Simulation summary

At the HSE level, Mn2GaAl(AsO4)4 in P-1 shows a calculated bandgap of 3.7 eV.

At the HSE level, BaSrLaMnSiHF4 in R3m shows a calculated bandgap of 1.2 eV.

According to r²SCAN, Cr2OsC in R-3m (nonmagnetic calculation) has a calculated bandgap of 0.0 eV.

According to r2SCAN+U, SrCuCoF7 in C2/c has a calculated bandgap of 0.3 eV.

At the r2SCAN+rVV10 level, La2SbO5 in P-1 shows a calculated bandgap of 3.1 eV.

At the HSE level, CaCd2Br6 in P-31m shows a calculated bandgap of 4.0 eV.

According to HSE, Li3AsO4 in Pmn2_1 has a calculated bandgap of 6.5 eV.

According to HSE, keutschite (AgCu2AsS4) has a calculated bandgap of 1.2 eV.

At the HSE level, LiNbO3-type FeScO3 shows a calculated bandgap of 4.0 eV.

At the HSE level, CaB2H8 in Ccce shows a calculated bandgap of 0.9 eV.

At the HSE level, Al2Mo4O9 in P-3c1 shows a calculated bandgap of 1.8 eV.

At the r2SCAN+U level, Ga2MoO6 in P42/mnm shows a calculated bandgap of 1.3 eV.

According to HSE, ThVB4 in Cmmm has a calculated bandgap of 0.0 eV.

According to r²SCAN, LiSr2HgSnBi in P3m1 has a calculated bandgap of 0.0 eV.

According to r2SCANh, Ca4VO5 in R-3m has a calculated bandgap of 2.6 eV.

At the HSE level, Zn3Ta2O8 in C2/c shows a calculated bandgap of 5.5 eV. In experiments on Zn3Ta2O8 (C2/c), the band gap is 4.5 eV (powder, UV-Vis diffuse reflectance).

According to r²SCAN, LiMn4Ir2Pt4Cu in P4/mmm has a calculated bandgap of 0.0 eV.

At the GW (G₀W₀@HSE06) level, K2I3Cl in R-3m shows a calculated bandgap of 4.2 eV.

According to r2SCAN+rVV10, Zr(HPO4)F2 in P2 has a calculated bandgap of 5.0 eV.

According to r²SCAN, NbO2 in P-42_1m (nonmagnetic calculation) has a calculated bandgap of 0.5 eV. Experiment gives NbO2 (I41/a) a band gap of 0.88 eV.

At the r²SCAN level, ZnCo2S4 in Fd-3m shows a calculated bandgap of 1.0 eV.

At the r²SCAN level, ScGaHfO5 in P2/m shows a calculated bandgap of 4.5 eV.

At the HSE level, ZnBe3Mo4N8 in Pm shows a calculated bandgap of 1.4 eV.

At the r2SCAN+U level, Li6Mn9Rh7O32 in R-3m shows a calculated bandgap of 0.0 eV.

According to r2SCAN+rVV10, FeScSe3 in C2/m has a calculated bandgap of 0.0 eV.

At the r²SCAN level, B17C5 in C2 shows a calculated bandgap of 3.1 eV.

According to r²SCAN, SrZnAl2S5 in Pna2_1 has a calculated bandgap of 3.6 eV.

At the r2SCAN+rVV10 level, Pb2TiO5 in Aea2 shows a calculated bandgap of 1.0 eV.

According to DD-RSH-CAM with spin-orbit coupling, calcite-type SrCO3 in R-3c has a calculated bandgap of 9.4 eV.

At the HSE level, Hf4PtAu2Si in Amm2 shows a calculated bandgap of 0.0 eV.

At the r²SCAN level, CaLa3Mg5 in Pm shows a calculated bandgap of 0.0 eV.

According to r2SCAN+U, Ni2HfO4 in Pnma has a calculated bandgap of 2.6 eV.